{"formula": "Fe9Al2Pt", "sg": "P-3m1", "case": "on the lattice of Fe9Al2In", "xc": "PET-OMat-S (machine-learned potential)", "elastic stiffness c44 [GPa]": 33.10, "polycrystalline Poisson's ratio ν (Hill average)": 0.373, "polycrystalline longitudinal sound velocity [km/s]": 4.679, "S-wave velocity of the polycrystalline material [km/s]": 2.108, "Debye temperature (elastic) [K]": 302.9}
{"formula": "K2H4FeS2O10", "sg": "P-1", "xc": "PBEsol+U", "magnetization M [μB per atom]": 0.2}
{"formula": "Ga4C3", "sg": "R-3m", "xc": "SevenNet-0 (machine-learned potential)", "lowest optical-branch frequency at the BZ center (negative for an imaginary mode) [cm^-1]": 78.75}
{"formula": "orthorhombic Zr₃Ga₃Al₂", "sg": "Pmmm", "case": "-0.75% equibiaxial strain in (100)", "xc": "DFT-r2SCAN", "mean atomic volume [A^3/atom]": 18}
{"formula": "VSn3S2Se6", "sg": "P2/m", "xc": "rev-vdW-DF2", "formation energy per atom [eV per atom]": -0.4}
{"formula": "Fe3Al", "sg": "I4/mmm", "case": "-2% biaxial strain in the (001) plane", "xc": "DFT-r2SCAN", "density of states within about 0.2 eV of the Fermi energy [states/eV per atom]": 0.725, "spin polarization near the Fermi level [%]": -44.16, "largest on-site spin moment [Bohr magnetons]": 2.565, "measured": "unstrained Fe3Al (Fm-3m): ordered moment = 2.14 μB (for Fe, Fe I site)"}
{"formula": "orthorhombic W₅V₃", "sg": "Cmmm", "xc": "LAK", "reflectance R at λ = 589 nm [%]": 57.56, "real refractive index (589 nm)": 3.540, "real refractive index (193 nm)": 1.329, "Im(ñ) at 193 nm": 3.328}
{"formula": "tetragonal LiGaGeO₄", "sg": "I4̄", "xc": "DFT-PBEsol", "elastic stiffness c33 [GPa]": 108.0, "elastic stiffness c44 [GPa]": 51.90, "polycrystalline Poisson's ratio ν (Hill average)": 0.274, "polycrystalline longitudinal sound velocity [km/s]": 4.980, "S-wave velocity of the polycrystalline material [km/s]": 2.778, "Debye temperature (elastic) [K]": 397.3}
{"formula": "orthorhombic ScB₃N₄", "sg": "Amm2", "case": "Imm2-ordered", "xc": "OFR2", "remark": "doubtful: a label or description may not fit the structure that was computed", "E − E(P4̄3m ordering) [meV/atom]": -187.5}
{"formula": "orthorhombic Sr₂GeO₄ (strontium orthogermanate)", "sg": "Fddd", "xc": "DFT-r2SCAN", "theoretical E_gap [eV]": 4.1}
{"formula": "tetragonal Nb₂Mo₅", "sg": "I4/mmm", "case": "+1.6% uniaxial strain parallel to [110]", "xc": "SevenNet-l3i5 (machine-learned potential)", "mean atomic volume [A^3/atom]": 17}
{"formula": "Nb6GaCo", "sg": "Pm-3", "xc": "DFT-PBEsol", "magnetization M [μB per atom]": 0.1}
{"formula": "SnPb6Si", "sg": "Amm2", "xc": "PET-OMAD-S (machine-learned potential)", "mean atomic volume [A^3/atom]": 28}
{"formula": "orthorhombic CrV₂CN₂", "sg": "Fmmm", "case": "-0.5% equibiaxial strain in (001)", "xc": "MACE-MPA-0 (machine-learned potential)", "mean atomic volume [A^3/atom]": 8}
{"formula": "tetragonal La₂CoNiCu₂Si₄", "sg": "P4mm", "xc": "DFT-r2SCAN", "mean atomic volume [A^3/atom]": 16}
{"formula": "monoclinic Hf₈Ni₄As₃P", "sg": "Cm", "case": "(001) biaxial strain, ε∥ = +1.5%, ε⊥ = 0", "xc": "DFT-HSE06", "density of states within about 0.4 eV of the Fermi energy [states/eV per atom]": 0.460}
{"formula": "hexagonal MgZn₅", "sg": "P6̄2m", "xc": "DFT-r2SCAN", "mass density [g cm⁻³]": 6.311, "nearest-neighbor distance averaged over all atoms [Å]": 2.658, "cell parameter a [Å]": 5.023, "cell parameter along the c axis [Å]": 4.230, "average distance from the Mg site to its 12 nearest neighbors [Å]": 2.915}
{"formula": "Sc4C2SbAs", "sg": "P-6m2", "case": "+1% biaxial strain in the (11-20) plane, other dimensions held", "xc": "DFT-r2SCAN", "density of states within about 0.2 eV of the Fermi energy [states/eV per atom]": 0.273, "strain-induced change in total energy [meV/atom]": 2.368, "average in-plane normal stress (+ tensile, − compressive) [GPa]": 2.337}
{"formula": "tetragonal Fe₂WCSn", "sg": "P4/mmm", "xc": "optB86b-vdW+SOC", "density of states within about 0.2 eV of the Fermi energy [states/eV per atom]": 0.663, "largest on-site spin moment [Bohr magnetons]": 1.743, "maximum absolute m_orb over all atomic sites [Bohr magnetons]": 0.071}
{"formula": "MnCu4Al5", "sg": "P4/mmm", "xc": "SevenNet-0 (machine-learned potential)", "formation energy per atom [eV per atom]": -0.2}
{"formula": "cubic CaTiIrGa", "sg": "F4̄3m", "xc": "DFT-r2SCAN", "remark": "doubtful", "harmonic mean of the directional hole effective masses [m_0]": 0.938}
{"formula": "tetragonal YFeIrSi₂", "sg": "I4̄m2", "case": "-2% equibiaxial strain in (001)", "xc": "DFT-PBEsol", "theoretical E_gap [eV]": 0.0}
{"formula": "triclinic HfTiZr₂Se₂Te₆", "sg": "P1", "xc": "OFR2", "remark": "doubtful: it includes the strain energy of another functional's geometry", "formation energy per atom [eV per atom]": -1.0}
{"formula": "magnesium scandium sulfide thiospinel", "xc": "DFT (LDA)", "theoretical direct band gap [eV]": 1.366, "measured": "band gap = 3.0 eV (powder, 300 K, optical)"}
{"formula": "orthorhombic Zr₃TiSe₈", "sg": "Cmmm", "case": "+3% [010] uniaxial strain, lateral dimensions fixed", "xc": "DFT-PBEsol", "strain-induced change in total energy [meV/atom]": 9.988, "uniaxial stress (tension positive) [GPa]": 4.181}
{"formula": "TiWPt2Al4", "sg": "Pmm2", "case": "-2% biaxial strain in the (001) plane", "xc": "DFT-PBEsol", "density of states within about 0.2 eV of the Fermi energy [states/eV per atom]": 0.512, "strain-induced change in total energy [meV/atom]": 11.53, "average in-plane normal stress (+ tensile, − compressive) [GPa]": -6.346}
{"formula": "CaPtO3", "sg": "P63mc", "xc": "DFT-r2SCAN", "mean atomic volume [A^3/atom]": 14, "measured": "CaPtO3 (Cmcm): volume = 11.40 Å³/atom (diffraction)"}
{"formula": "orthorhombic TiNb₃P₄", "sg": "Pmm2", "xc": "PET-OMat-S (machine-learned potential)", "GH [GPa]": 78.68, "E_VRH [GPa]": 201.5, "polycrystalline Poisson's ratio ν (Hill average)": 0.280, "polycrystalline longitudinal sound velocity [km/s]": 6.498, "S-wave velocity of the polycrystalline material [km/s]": 3.590, "Debye temperature (elastic) [K]": 479.6}
{"formula": "monoclinic MnFe₆", "sg": "C2/m", "xc": "DFT-HSE06", "remark": "not the ground state; doubtful: it includes the strain energy of another functional's geometry", "formation energy per atom [eV per atom]": 0.6}
{"formula": "orthorhombic CSe₂ (carbon diselenide)", "sg": "Cmce", "xc": "HISS+SOC", "remark": "doubtful: it includes the strain energy of another functional's geometry", "relative energy vs. the P42/mnm polymorph [meV/atom]": -8.76}
{"formula": "tetragonal InGa₆P₇", "sg": "I4̄m2", "case": "(110) biaxial strain, ε∥ = +2%, ε⊥ = 0", "xc": "DFT-r2SCAN", "harmonic mean of the directional hole effective masses [m_0]": 0.228, "strain-induced change in total energy [meV/atom]": 9.321, "average in-plane normal stress (+ tensile, − compressive) [GPa]": 3.575}
{"formula": "cubic IrSn₂", "sg": "Fm3̄m", "xc": "vdW-DF-C09", "bulk modulus B0 [GPa]": 131}